When BaSrFeBiO6 [F-43m] is calculated with DFT (PBEsol), the magnetic moment is 0.29 μB/atom.

When MnZnS2 [Cm] (-2% biaxial strain in the (010) plane) is calculated with r2SCAN meta-GGA, the magnetic moment is 0.00 μB/atom.

When rutile MnF2 [P42/mnm] is calculated with WC, the magnetic moment is 0.00 μB/atom.

When Mn2CoFe [P4/mmm] is calculated with WC, the magnetic moment is 1.77 μB/atom.

When Ta2ReMoSe8 [P3m1] is calculated with vdW-DF-cx, the magnetic moment is 0.03 μB/atom.

We ran RPBE on L12-ordered Fe3Pt and found that its magnetic moment is 2.14 μB/atom. Experimentally, it has a saturation moment per atom of 2.2 μB (Cu3Au (L1_2) type, ordered, extrapolated to 0 K, magnetization).

We ran DFT (PBEsol) on W4VN5 [I4/m] (at 3 GPa) (remark: doubtful) and found that its magnetic moment is 0.21 μB/atom.

When Fe8CoNi3 [P-3m1] is calculated with DFT (PBEsol), the magnetic moment is 1.81 μB/atom.

When MnFe3 [P4/mmm] (+3% biaxial strain in the (100) plane) is calculated with optB88-vdW, the magnetic moment is 1.80 μB/atom.

We ran AM05 on MnNbP2 [P-3m1] (at 1.5 GPa) and found that its magnetic moment is 0.39 μB/atom.

We ran DFT (PBEsol) on Na2CoGeO4 [Pmn21] (spins ferromagnetic) and found that its magnetic moment is 0.38 μB/atom.

We ran DFT (PBEsol) on Mn2FeNi [P4mm] (+4.5% uniaxial strain along [100]) (remark: doubtful) and found that its magnetic moment is 0.61 μB/atom.

When B20 MnSi (-1.5% biaxial strain in the (001) plane) is calculated with DFT-LDA, the magnetic moment is 0.30 μB/atom. As measured, unstrained MnSi (cubic B20, P213) has a saturation moment per atom of 0.2 μB (single crystal, SQUID magnetometry).

When FeMn3O7 [R-3] is calculated with PBE+U, the magnetic moment is 0.46 μB/atom.

We ran DFT (PBE) on Fe5Pd [P-3m1] and found that its magnetic moment is 2.27 μB/atom.

We ran TPSS on perovskite-type Mn4C (-2% biaxial strain in the (111) plane) (remark: doubtful) and found that its magnetic moment is 0.04 μB/atom.

We ran DFT (PBE) on Fe2PtPd [Pmmm] and found that its magnetic moment is 1.66 μB/atom.

When bcc Fe [Im-3m] is calculated with DFT-LDA, the magnetic moment is 2.15 μB/atom. In the lab, it shows a saturation moment per atom of 2.216 μB (α, bcc).

When Mn2AuAl [Pmmm] (+0.75% biaxial strain in the (001) plane) is calculated with r2SCAN meta-GGA, the magnetic moment is 1.77 μB/atom.

When AgCuV2O4 [Cm] is calculated with PBE+U, the magnetic moment is 0.50 μB/atom.

When Ca2MgMn3 [Ama2] is calculated with DFT (PBE), the magnetic moment is 0.00 μB/atom.

When Sm [P63/mmc] is calculated with r2SCAN meta-GGA, the magnetic moment is 6.74 μB/atom.

We ran DFT (PBE) on Nb2MnFe [P4/mmm] and found that its magnetic moment is 0.21 μB/atom.

When Ni3SO6 [R3] (+0.75% biaxial strain in the (0001) plane) is calculated with LDA+U (remark: not the ground state), the magnetic moment is 0.60 μB/atom.

We ran DFT-LDA on Li2GaVO4 [C2/m] and found that its magnetic moment is 0.25 μB/atom.

When Fe2CoNiB2 [Fmm2] is calculated with DFT-LDA (remark: doubtful), the magnetic moment is 0.58 μB/atom.

When NaV4Fe3O12 [R-3] is calculated with r2SCAN meta-GGA, the magnetic moment is 0.76 μB/atom.

We ran DFT (PBEsol) on HfMnGe [P-62m] (+0.75% uniaxial strain along [0001]) (remark: doubtful) and found that its magnetic moment is 0.68 μB/atom.

When MnCoPt3Ni3 [P-4m2] is calculated with DFT (PBEsol), the magnetic moment is 0.04 μB/atom.

When MnFe2 [C2/m] is calculated with DFT (PBEsol), the magnetic moment is 0.00 μB/atom.

When Y3FeGa10 [Pmmm] is calculated with DFT (PBE), the magnetic moment is 0.00 μB/atom.

We ran WC on Mn2CoNi [Pmmm] and found that its magnetic moment is 0.00 μB/atom.